## RuNiSr2O6 in I4/m, tetragonal
DFT-r2SCAN results
remark: the magnetic order is undecided
maximum local moment m_max: 1.55 μB
spontaneous magnetization: 0.39 T
abs((N_↑ − N_↓)/(N_↑ + N_↓)) at EF: 100 %
energy of the lowest non-ferromagnetic order relative to the ferromagnetic state: 8 meV per magnetic atom

## double perovskite Ba2NiMoO6 in Fm-3m
r2SCAN+U results
maximum local moment m_max: 1.72 μB
spontaneous magnetization: 0.00 T
energy of the lowest non-ferromagnetic order relative to the ferromagnetic state: -14 meV per magnetic atom
experimental value: ordered moment = 2.04 μB (for Ni, neutron powder diffraction)

## Ni6IrPd in Fm-3m
DFT-r2SCAN results
maximum local moment m_max: 0.92 μB
spontaneous magnetization: 0.77 T
abs((N_↑ − N_↓)/(N_↑ + N_↓)) at EF: 73 %
energy of the lowest non-ferromagnetic order relative to the ferromagnetic state: 54 meV per magnetic atom

## Fe3NiO6 in P1, triclinic
r2SCAN+U results
remark: the magnetic order is undecided
maximum local moment m_max: 3.87 μB
spontaneous magnetization: 0.47 T
energy of the lowest non-ferromagnetic order relative to the ferromagnetic state: -133 meV per magnetic atom

## NbV7F16 in Immm
r2SCAN+U results
remark: the magnetic order is undecided
maximum local moment m_max: 2.30 μB
spontaneous magnetization: 0.00 T
energy of the lowest non-ferromagnetic order relative to the ferromagnetic state: -9 meV per magnetic atom

## NiSrP2O7 in P2_1/c, monoclinic
r2SCAN+U results
remark: the magnetic order is undecided
maximum local moment m_max: 1.71 μB
spontaneous magnetization: 0.00 T
energy of the lowest non-ferromagnetic order relative to the ferromagnetic state: -1 meV per magnetic atom

## Cu4BiNa2O8 in Ibam, orthorhombic
DFT-r2SCAN results
maximum local moment m_max: 0.20 μB
spontaneous magnetization: 0.00 T
abs((N_↑ − N_↓)/(N_↑ + N_↓)) at EF: 0.00 %
energy of the lowest non-ferromagnetic order relative to the ferromagnetic state: -4.6 meV per magnetic atom

## TaS2 in Ama2
r2SCAN+rVV10 results
maximum local moment m_max: 0.33 μB
spontaneous magnetization: 0.00 T
energy of the lowest non-ferromagnetic order relative to the ferromagnetic state: -12 meV per magnetic atom

## PdNi4 in Immm, orthorhombic
DFT-r2SCAN results
maximum local moment m_max: 0.87 μB
spontaneous magnetization: 0.69 T
abs((N_↑ − N_↓)/(N_↑ + N_↓)) at EF: 77 %
energy of the lowest non-ferromagnetic order relative to the ferromagnetic state: 26 meV per magnetic atom

## CuRh3H in P-3m1, trigonal
DFT-r2SCAN results
remark: the magnetic order is undecided
maximum local moment m_max: 0.27 μB
spontaneous magnetization: 0.12 T
abs((N_↑ − N_↓)/(N_↑ + N_↓)) at EF: 12 %
energy of the lowest non-ferromagnetic order relative to the ferromagnetic state: 2 meV per magnetic atom

## A-site-ordered perovskite V4Cu3LaO12
DFT-r2SCAN results
maximum local moment m_max: 0.87 μB
spontaneous magnetization: 0.12 T
abs((N_↑ − N_↓)/(N_↑ + N_↓)) at EF: 100 %

## Pt4VNb in Pmmm, orthorhombic
r2SCAN+rVV10 results
maximum local moment m_max: 1.20 μB
spontaneous magnetization: 0.00 T
abs((N_↑ − N_↓)/(N_↑ + N_↓)) at EF: 0.00 %
energy of the lowest non-ferromagnetic order relative to the ferromagnetic state: -77 meV per magnetic atom

## Y5Ni2Sn in I4/mcm
DFT-r2SCAN results
maximum local moment m_max: 0.04 μB
spontaneous magnetization: 0.02 T

## Ti4SnGe6TcF32 in Cm
r2SCAN+rVV10 results
remark: the magnetic order is undecided
maximum local moment m_max: 3.43 μB
spontaneous magnetization: 0.09 T
energy of the lowest non-ferromagnetic order relative to the ferromagnetic state: 0.0 meV per magnetic atom

## TiMn4N5 in I4/mmm, tetragonal
DFT-r2SCAN results
maximum local moment m_max: 3.37 μB
spontaneous magnetization: 0.00 T
abs((N_↑ − N_↓)/(N_↑ + N_↓)) at EF: 0.00 %
energy of the lowest non-ferromagnetic order relative to the ferromagnetic state: -94 meV per magnetic atom

## CsRh6Te2 in P4/mmm
r2SCAN+rVV10 results
remark: the magnetic order is undecided
maximum local moment m_max: 1.05 μB
spontaneous magnetization: 0.00 T
abs((N_↑ − N_↓)/(N_↑ + N_↓)) at EF: 0.00 %
energy of the lowest non-ferromagnetic order relative to the ferromagnetic state: -1 meV per magnetic atom

## V2Y2CaSi3O12 in I4_1/acd, tetragonal
DFT-r2SCAN results
maximum local moment m_max: 2.18 μB
spontaneous magnetization: 0.00 T
energy of the lowest non-ferromagnetic order relative to the ferromagnetic state: -10 meV per magnetic atom

## RhPb15S32 in P1, triclinic
DFT-HSE06 results
remark: the magnetic order is undecided
maximum local moment m_max: 0.43 μB

## Mn4GeSi in P2/m
DFT-r2SCAN results
maximum local moment m_max: 3.41 μB
spontaneous magnetization: 0.00 T
abs((N_↑ − N_↓)/(N_↑ + N_↓)) at EF: 0.00 %

## V9Te8 in Pm, monoclinic
DFT-r2SCAN results
remark: the magnetic order is undecided
maximum local moment m_max: 2.19 μB
spontaneous magnetization: 0.00 T
abs((N_↑ − N_↓)/(N_↑ + N_↓)) at EF: 0.00 %

## Gd12Mg3Al10Si6O48 in R-3
DFT-r2SCAN results
remark: the magnetic order is undecided
maximum local moment m_max: 6.86 μB
spontaneous magnetization: 0.00 T
energy of the lowest non-ferromagnetic order relative to the ferromagnetic state: -1 meV per magnetic atom

## Ca15EuO32 in Amm2, orthorhombic
DFT-r2SCAN results
remark: the magnetic order is undecided
maximum local moment m_max: 6.66 μB
spontaneous magnetization: 0.14 T
energy of the lowest non-ferromagnetic order relative to the ferromagnetic state: 0.0 meV per magnetic atom

## IrBa2NaO6 in Fm-3m, cubic
DFT-r2SCAN results
maximum local moment m_max: 0.72 μB
spontaneous magnetization: 0.00 T
abs((N_↑ − N_↓)/(N_↑ + N_↓)) at EF: 0.00 %
energy of the lowest non-ferromagnetic order relative to the ferromagnetic state: -15 meV per magnetic atom

## V3O7 in Cc, monoclinic
r2SCAN+rVV10 results
maximum local moment m_max: 0.72 μB
spontaneous magnetization: 0.12 T
energy of the lowest non-ferromagnetic order relative to the ferromagnetic state: 1 meV per magnetic atom

## Mn2Sc3AlO8 in P213
r2SCAN+U results
maximum local moment m_max: 4.15 μB
spontaneous magnetization: 0.00 T
energy of the lowest non-ferromagnetic order relative to the ferromagnetic state: -34 meV per magnetic atom

## MoCu8Tl23IBr47 in P1, triclinic
r2SCAN+U+rVV10 results
remark: the magnetic order is undecided
maximum local moment m_max: 2.32 μB
spontaneous magnetization: 0.01 T
energy of the lowest non-ferromagnetic order relative to the ferromagnetic state: 0.0 meV per magnetic atom

## W2FeK6O12 in C2/m, monoclinic
r2SCAN+U results
maximum local moment m_max: 1.44 μB
spontaneous magnetization: 0.00 T
energy of the lowest non-ferromagnetic order relative to the ferromagnetic state: -2 meV per magnetic atom

## HfCo2Te2 in P-3m1, trigonal
DFT-r2SCAN results
maximum local moment m_max: 1.16 μB
spontaneous magnetization: 0.00 T
abs((N_↑ − N_↓)/(N_↑ + N_↓)) at EF: 0.00 %
energy of the lowest non-ferromagnetic order relative to the ferromagnetic state: -12.9 meV per magnetic atom

## LuTiO3 in Pnma
DFT-r2SCAN results
maximum local moment m_max: 0.66 μB
spontaneous magnetization: 0.21 T
energy of the lowest non-ferromagnetic order relative to the ferromagnetic state: 9 meV per magnetic atom

## Sr53Sn27 in F-43m
DFT-r2SCAN results
remark: the magnetic order is undecided
maximum local moment m_max: 0.15 μB
spontaneous magnetization: 0.01 T
abs((N_↑ − N_↓)/(N_↑ + N_↓)) at EF: 82 %

## Sr2Mn2OF6 in Fd-3m
r2SCAN+rVV10 results
maximum local moment m_max: 4.24 μB
spontaneous magnetization: 0.00 T
energy of the lowest non-ferromagnetic order relative to the ferromagnetic state: -18 meV per magnetic atom

## VMgSrO5 in P2_12_12_1, orthorhombic
r2SCAN+U results
remark: the magnetic order is undecided
maximum local moment m_max: 0.77 μB
spontaneous magnetization: 0.11 T
energy of the lowest non-ferromagnetic order relative to the ferromagnetic state: 0.0 meV per magnetic atom